When Ga$_4$Ta$_2$Sc in I4/mmm (+0.75% equibiaxial strain in (001)) is calculated with r2SCAN, the computed band gap is 0.00 eV. When Au$_5$Cr in C2/m (+2% [001] uniaxial strain) is calculated with BEEF-vdW, the computed band gap is 0.00 eV. We ran r2SCAN on ZnNi$_3$Mn$_2$ in P$\bar{3}$m1 and found that its computed band gap is 0.00 eV. We ran GW (G0W0 from r2SCAN) on BiS$_2$ in C2/m and found that its computed band gap is 1.60 eV. Experiment gives BiS2 (C2/m) a band gap of 1.1 eV (monoclinic high-pressure phase, powder, UV-Vis-NIR spectroscopy). When ZnFe$_2$Sc$_2$ in Immm is calculated with PBEsol, the computed band gap is 0.00 eV. We ran WC+SOC on L12 Pd$_3$Ti (-3.6% [111] uniaxial strain) and found that its computed band gap is 0.00 eV. We ran HSE06+D3(BJ) on HoSCl in Pmmn (+1.5% strain along [001], no Poisson relaxation) (remark: doubtful) and found that its computed band gap is 3.69 eV. When Be2SnPbAs4 in I-4 (at 4 GPa) is calculated with SCAN, the computed band gap is 0.15 eV. When TlVF8 in Amm2 (+1% uniaxial strain along [001]) is calculated with PBEsol, the computed band gap is 1.55 eV. We ran r2SCAN0 on Ag$_2$GeO$_3$ in Cc and found that its computed band gap is 2.80 eV. Experiment gives Ag2GeO3 (phase not stated) a band gap of 1.8 eV. We ran r2SCAN0 on TlCs$_2$Cl$_5$ in I4mm and found that its computed band gap is 4.48 eV. We ran PBEsol0 on MgGeSbAs in C2 (ordered C2 structure with 67% unlike-atom pairs) and found that its computed band gap is 1.46 eV. We ran HSE06 on VWAl in P3m1 and found that its computed band gap is 0.00 eV. When Ag$_2$InYBa$_2$S$_2$Se$_4$ in C2/m (+0.75% [100] uniaxial strain) is calculated with vdW-DF2, the computed band gap is 0.52 eV. When La$_3$Te$_4$ in R$\bar{3}$m is calculated with rVV10, the computed band gap is 0.00 eV. When Cr3C2 in P4/mbm (+1% biaxial strain in the (110) plane) is calculated with PBEsol, the computed band gap is 0.00 eV. When unstrained Cr3C2 (Pnma) is measured, the band gap is 0 eV (metallic, no gap).